Calculations on GeTiV [Ima2] with PBEsol+DMFT yield a largest lasting moment of a d shell in the paramagnet of 0.348 μB, a largest instantaneous moment of a d shell of 1.981 μB and a mass enhancement of the quasiparticles of 1.321.

With DFT-PBEsol, we obtain for Al2CuMo [P4/mmm] a bulk modulus of 157 GPa.

Calculations on tellurium [P3121] (+0.5% uniaxial strain along [0001]) with PBEsol+D3(BJ) (remark: doubtful: it relaxed to a cell whose proportions differ from the given one's by over 8%; without LO-TO splitting) yield a top optical phonon of 126 cm⁻¹. Experimentally, unstrained Te (P3221) has a highest zone-centre phonon of 141 cm⁻¹ (Raman at room temperature).

With DFT-PBEsol, we obtain for K2RbNbO4 [I-4] an elastic constant C33 of 47.72 GPa, an elastic constant C44 of 12.09 GPa, a Poisson's ratio (Hill average) of 0.361, a longitudinal speed of sound in a polycrystal of 3.950 km/s, a transverse speed of sound in a polycrystal of 1.844 km/s and an elastic Debye temperature of 220.0 K.